Simulation summary

Crystal & Space group & System & Theory & Result & experiment \\
\hline
InSb2S4Cl & C2/m & on the r2SCAN+rVV10 structure & HSE06 & calculated electronic band gap 2.2 eV & band gap = 1.8 eV (UV-vis diffuse reflectance) \\
hexagonal Laves phase ScOs₂ & - & - & HSE06+D3 & Os spin moment 0.20 Bohr magnetons & - \\
LiCuVO4 & Imma & - & r²SCAN+D3 & cell volume per atom 10 Å³/atom & volume = 10.29 Å³/atom (diffraction) \\
zinc-blende ZnTe & - & - & r²SCANh & frequency of the highest optical mode at Γ with LO–TO splitting 206 cm-1; LO phonon frequency at Γ 206 cm-1 & zone-centre LO phonon = 210 cm⁻¹ (low temperature, from phonon peak separation, cathodoluminescence phonon replicas) \\
cobalt phosphorus trisulfide (CoPS₃) & #12 & - & PBE0 & cell volume per atom 22 Å³/atom & - \\
trirutile-type nickel tantalate & - & - & PBE0 & Ni spin moment 1.73 Bohr magnetons & ordered moment = 1.6 μB (for Ni, 1.5 K, neutron powder diffraction) \\
α-PdSn₂ & - & - & MS2 & cell volume per atom 22 Å³/atom & volume = 21.37 Å³/atom (diffraction) \\
AlB2-type magnesium diboride & #191 & - & vdW-DF-cx & bulk modulus K 146 GPa & bulk modulus = 143.9 GPa (ceramic, resonant ultrasound spectroscopy) \\